Task: estimate the r²SCAN result for TiIn (R-3m).
Answer: volume 19.8 A^3/atom

Task: estimate the GGA-PBE result for rutile niobium(IV) oxide (P4<sub>2</sub>/mnm).
Answer: D(E) averaged from about 0.2 eV below to about 0.2 eV above E<sub>F</sub> 0.520 states/eV per atom

Task: estimate the GGA-PBEsol result for RhCo (R-3m) (biaxially strained by -3% in the (11-20) plane).
Answer: unit cell dimension c 24.15 Å, mass per unit volume 11.50 g cm⁻³, mean distance to the closest neighbouring atom 2.416 Å, minimum first-shell coordination distance d<sub>min</sub> of Co 2.341 Å, distance from Co to its farthest first-shell neighbor 2.658 Å and strain perpendicular to the (11-20) plane 2.233 %

Q: What does GGA-PBEsol give for Nb4V2C3N3 (P3m1) (+1% biaxial strain in the (11-20) plane)?
A: The strain perpendicular to the (11-20) plane is -0.834 %.

Task: estimate the GGA-PBE result for SrPbHfTiO6 (Pmmm).
Answer: wavenumber of the lowest-lying optical phonon at the Brillouin zone centre (negative if imaginary) -256.3 1/cm

Q: What does GGA-PBE give for BaAg<sub>2</sub>Se<sub>2</sub> (I4/mmm) (biaxially strained by -2% in the (001) plane)?
A: The lattice parameter a is 4.159 Å, the unit cell dimension c is 14.41 Å, the mass per unit volume is 6.809 g cm⁻³, the mean distance to the closest neighbouring atom is 2.917 Å, the minimum first-shell coordination distance d<sub>min</sub> of Se is 2.792 Å and the distance from Se to its farthest first-shell neighbor is 2.792 Å.

Q: What does AM05 give for LiYPCl (R3m) (biaxially strained by +1.5% in the (0001) plane)?
A: The reciprocal of the direction-averaged inverse hole effective mass is 1.907 m_e.

Task: estimate the r2SCAN+D3(BJ) result for In2TeSe (P-6m2).
Answer: E<sub>f</sub> -0.54 eV atom⁻¹

Task: estimate the GGA-PBE result for a sheet of WMoSe4 (+2.25% uniaxial strain along a shortest lattice vector).
Answer: reciprocal of the direction-averaged inverse hole effective mass 0.516 m_e, elastic strain energy 5.129 meV atom⁻¹ and uniaxial stress as force per unit width (positive for tension) 2.246 N/m

Q: What does PBE+D3(BJ) give for zinc-blende AlP (F-43m) (+0.8% biaxial strain in the (001) plane)?
A: The volume is 20.4 A^3/atom.

Q: What does rVV10 give for tungsten(IV) selenide (P6<sub>3</sub>/mmc) (fixed WS<sub>2</sub> cell)?
A: The B<sub>0</sub> is 114 GPa.
Experimentally, unstrained WSe2 (P63/mmc) has a bulk modulus of 72 GPa.

Task: estimate the LDA result for VTiSi2 (Pmmm).
Answer: mass per unit volume 4.923 g cm⁻³, mean distance to the closest neighbouring atom 2.519 Å, lattice parameter a 3.379 Å, length of lattice vector b 3.738 Å, unit cell dimension c 4.138 Å and avg. NN distance at the V site (12 neighbors) 2.660 Å

Q: What does r²SCAN give for Sr2AlNbO6 (P4/mmm) (-0.75% uniaxial strain along [100])?
A: The unit cell dimension c is 7.809 Å, the mass per unit volume is 5.412 g cm⁻³, the mean distance to the closest neighbouring atom is 2.081 Å, the minimum first-shell coordination distance d<sub>min</sub> of O is 1.947 Å, the distance from O to its farthest first-shell neighbor is 1.969 Å and the mean transverse normal strain is 0.184 %.

Task: estimate the GGA-PBEsol result for LiIrIn<sub>2</sub> (Fm-3m).
Answer: calculated band-gap energy 0.00 eV

Task: estimate the SCAN result for Nb<sub>2</sub>S<sub>5</sub> (Cmmm) (remark: doubtful: it includes the strain energy of another functional's geometry).
Answer: energy relative to the I4/mmm phase -110.6 meV atom⁻¹

Task: estimate the MACE-MPA-0 (machine-learned potential) result for TaNbP<sub>2</sub> (Pmm2) (biaxially strained by -0.5% in the (010) plane).
Answer: volume 15.4 A^3/atom

Task: estimate the optB88-vdW result for stannic sulfide (P6<sub>3</sub>/mmc) (remark: doubtful).
Answer: D(E) averaged from about 0.2 eV below to about 0.2 eV above E<sub>F</sub> 0.173 states/eV per atom

Task: estimate the GGA-PBEsol result for SnGe<sub>3</sub> (P3m1).
Answer: lattice parameter a 4.162 Å, unit cell dimension c 13.70 Å, mass per unit volume 5.440 g cm⁻³ and mean distance to the closest neighbouring atom 2.521 Å

Task: estimate the PET-OMat-S (machine-learned potential) result for CdHgSe<sub>2</sub> (P-4m2) (biaxially strained by -3% in the (001) plane).
Answer: volume 29.8 A^3/atom

Task: estimate the SevenNet-0 (machine-learned potential) result for SnSiGe<sub>2</sub>O<sub>8</sub> (P-1) (biaxially strained by -0.5% in the (001) plane).
Answer: elastic strain energy 0.567 meV atom⁻¹ and average in-plane stress (σ<sub>xx</sub> + σ<sub>yy</sub>)/2 (tensile > 0) -1.839 GPa

Q: What does PET-OMat-S (machine-learned potential) give for In<sub>8</sub>N<sub>5</sub>As<sub>3</sub> (Pm) (remark: without LO-TO splitting)?
A: The highest phonon wavenumber at q = 0 (without LO–TO splitting) is 488 1/cm.

Task: estimate the GGA-PBEsol result for cadmium indium selenide (Ama2).
Answer: volume 28.3 A^3/atom

Task: estimate the HSE06@PBE result for TaNbN<sub>2</sub> (Imm2).
Answer: calculated minimum direct band gap 1.229 eV

Q: What does WC give for B1 zinc monoxide (biaxially strained by -0.8% in the (001) plane)?
A: The electron band mass is 0.19 m_e.
In experiments on unstrained ZnO (P63mc), the electron mass is 0.24 mₑ.

Q: What does MACE-MPA-0 (machine-learned potential) give for MnHgS<sub>2</sub> (P3m1) (remark: not the ground state)?
A: The E<sub>f</sub> is -0.34 eV atom⁻¹.

Q: What does PBE+U give for VRhO<sub>3</sub> (R3c)?
A: The lattice parameter a is 5.158 Å and the unit cell dimension c is 14.00 Å.

Q: What does PET-OMAD-S (machine-learned potential) give for Cu<sub>6</sub>ZnGe (P-6m2)?
A: The B<sub>0</sub> is 134 GPa.

Task: estimate the GGA-PBEsol result for LaPd<sub>5</sub> (P6/mmm).
Answer: D(E) averaged from about 0.2 eV below to about 0.2 eV above E<sub>F</sub> 0.828 states/eV per atom, polycrystalline shear modulus in the Voigt-Reuss-Hill approximation 54.16 GPa, modulus of elasticity (Hill average) 145.0 GPa, C<sub>11</sub> 217.8 GPa, C<sub>12</sub> 120.2 GPa and C<sub>13</sub> 107.9 GPa

Task: estimate the PBE+D3(BJ) result for monoclinic dilithium sulfate.
Answer: calculated minimum direct band gap 6.153 eV

Task: estimate the LDA result for PtNi<sub>3</sub>AuZn<sub>3</sub> (P-4m2) (biaxially strained by +0.8% in the (100) plane) (remark: doubtful: the average over energy may be far from the value at the Fermi level itself, and can even change the other way).
Answer: D(E) averaged from about 0.2 eV below to about 0.2 eV above E<sub>F</sub> 0.672 states/eV per atom

Q: What does SevenNet-0 (machine-learned potential) give for Nb<sub>3</sub>TaO<sub>8</sub> (Cmmm)?
A: The volume is 12.2 A^3/atom.

Task: estimate the LDA result for zirconium(IV) oxide (P4<sub>2</sub>/nmc) (fixed SnO<sub>2</sub> cell).
Answer: electron band mass 0.78 m_e